DFT results

α-PbO2-type titanium(IV) oxide, +1% strain along [001], no Poisson relaxation by r²SCAN -> lowest optical phonon frequency at Γ (imaginary shown as negative) 139.7 cm^-1
NbTaCN (No. 174) by PW91 -> electronic DOS in a window of about ±0.4 eV centered on the Fermi energy 0.368 states/eV per atom
hexagonal PbPt by RPBE -> mean atomic volume 23.6 Å³/atom [experiment: volume = 21.49 Å³/atom (diffraction)]
Zn3Ag3Si2 (No. 25) by PET-OMat-S (machine-learned potential) (remark: doubtful: it relaxed to a cell whose proportions differ from the given one's by over 8%) -> mean atomic volume 16.3 Å³/atom
ordered GeS0.5Se0.5 (No. 38) by r2SCAN+rVV10 (remark: doubtful: it includes the strain energy of another functional's geometry) -> formation energy from the elements -0.18 eV atom⁻¹
Sr2HfTiO6 (Amm2) by GGA-PBE -> longest Hf–neighbour distance in the first coordination sphere 2.083 angstrom
In3P2As (No. 156) by GFN1-xTB (tight binding) -> mean atomic volume 27.0 Å³/atom
PdNiGeSi (Pm), +3.6% shear strain between [100] and [010] by DFT-LDA -> average distance from each atom to its closest neighbor 2.333 angstrom, shortest Ge nearest-neighbour distance 2.344 angstrom, longest Ge–neighbour distance in the first coordination sphere 2.824 angstrom
ordered AlAs0.75Sb0.25 (No. 160), (10-10)-plane biaxial strain: +3.6% by GFN1-xTB (tight binding) -> mean atomic volume 23.4 Å³/atom
Li3AlAs2Mo2O14 (No. 2), uniaxially strained by -1.2% along [001] by GGA-PBE -> mean atomic volume 11.5 Å³/atom [experiment: unstrained Li3AlAs2Mo2O14 (P-1): volume = 11.31 Å³/atom (298 K, diffraction)]
wurtzite ZnO (P63mc), +3% biaxial strain in the (0001) plane by GGA-PBEsol -> length of lattice vector a 3.328 angstrom, cell length c 5.043 angstrom, mass density 5.586 g/cm3, average distance from each atom to its closest neighbor 1.992 angstrom, shortest O nearest-neighbour distance 1.992 angstrom, longest O–neighbour distance in the first coordination sphere 1.996 angstrom [experiment: unstrained ZnO (P63mc): density = 5.61 g/cm³ (theoretical density); unstrained ZnO (wurtzite, P63mc): a = 3.24, c = 5.196 Å]
Sn2Ge5Si5 (No. 1) by GFN1-xTB (tight binding) -> GH 33.34 GPa, VRH-averaged elastic modulus E 86.45 GPa, Poisson's ratio (Voigt–Reuss–Hill average) 0.296, Vickers hardness predicted by an empirical model 5.035 GPa, isotropic aggregate VP 5.230 km s⁻¹, polycrystalline transverse sound velocity 2.813 km s⁻¹
ordered Cd0.75Zn0.25Te (No. 8), (001)-plane biaxial strain: +3% by HSE06@PBE -> calculated direct gap Eg,dir 1.216 eV
Ta2SrBa3O9 (No. 164), (11-20)-plane biaxial strain: -1% by SevenNet-l3i5 (machine-learned potential) -> elastic strain energy 1.640 meV atom⁻¹, mean in-plane stress σ∥ (positive = tensile) -1.667 GPa
CrLiNaO3 (No. 1) by PBE+U -> mean atomic volume 9.9 Å³/atom
MoCr2O9 (No. 65) by PET-OMat-S (machine-learned potential) -> GH 68.22 GPa, VRH-averaged elastic modulus E 167.2 GPa
rock-salt TiN (Fm-3m) by GGA-PBE -> electronic DOS in a window of about ±0.2 eV centered on the Fermi energy 0.426 states/eV per atom, mean carrier speed at the Fermi energy 7.008 10⁵ m/s, GH 186.0 GPa, VRH-averaged elastic modulus E 456.7 GPa, second-order elastic constant C11 581.6 GPa, second-order elastic constant C12 128.6 GPa [experiment: shear modulus = 173 GPa (Brillouin scattering), Young's modulus = 350 GPa, C11 = 625 GPa (cubic), C12 = 165 GPa (cubic)]
InHgS2 (No. 194) by MACE-MPA-0 (machine-learned potential) -> mean atomic volume 23.1 Å³/atom
WTi3O8 (C2/m), +2% biaxial strain in the (001) plane by PET-OMat-S (machine-learned potential) -> mean atomic volume 11.3 Å³/atom
Ge2ZrSnO6 (No. 123) by SevenNet-l3i5 (machine-learned potential) -> mean atomic volume 13.6 Å³/atom
SrKCO3F (No. 187), uniaxially strained by -0.75% along [0001] by r²SCAN (remark: doubtful) -> harmonic mean of the directional hole effective masses 2.000 m₀
CuNi2Co2 (No. 166), (0001)-plane biaxial strain: +3% by PET-OMat-S (machine-learned potential) -> elastic strain energy 22.60 meV atom⁻¹, mean in-plane stress σ∥ (positive = tensile) 10.26 GPa
1T-platinum ditelluride by WC -> electronic DOS in a window of about ±0.2 eV centered on the Fermi energy 0.421 states/eV per atom
B2 NiMn by r²SCAN (remark: without LO-TO splitting) -> highest phonon wavenumber at q = 0 (without LO–TO splitting) 257 cm^-1
TiAl (titanium monoaluminide) (No. 129), uniaxially strained by -1% along [100] by GGA-PBEsol -> lowest optical phonon frequency at Γ (imaginary shown as negative) 99.75 cm^-1
Ba2SrTi3O9 (Pm) by PET-MAD-S 1.6 (machine-learned potential) -> mean atomic volume 12.6 Å³/atom
ordered Ta0.5Nb1.5CN (No. 166), (0001)-plane biaxial strain: +1.6% by MACE-MPA-0 (machine-learned potential) -> elastic strain energy 7.058 meV atom⁻¹, mean in-plane stress σ∥ (positive = tensile) 6.413 GPa
ilmenite (FeTiO3), (0001)-plane biaxial strain: +3% by GGA-PBE -> lattice strain perpendicular to the (0001) planes -3.034 %
Pb2AlPd3Cl2 (No. 44) by DFT-LDA (remark: doubtful: it includes the strain energy of another functional's geometry) -> formation energy from the elements -0.36 eV atom⁻¹
Fe2Co2Pd3Ni (P2/m), -1.6% biaxial strain in the (001) plane by EAM (force field) -> elastic strain energy 6.645 meV atom⁻¹, mean in-plane stress σ∥ (positive = tensile) -5.372 GPa
NiPt2CoFe4 (No. 38), under +5.4% shear between [001] and [010] by GGA-PBEsol -> net magnetic moment μ 1.68 μ_B/atom
wurtzite boron nitride, uniaxially strained by -3% along [0001] by PBEsol+D3(BJ) -> calculated direct gap Eg,dir 8.184 eV [experiment: BN (hexagonal (layered), P63/mmc): smallest direct gap = 6.42 eV (film, 300 K, photocurrent excitation spectroscopy)]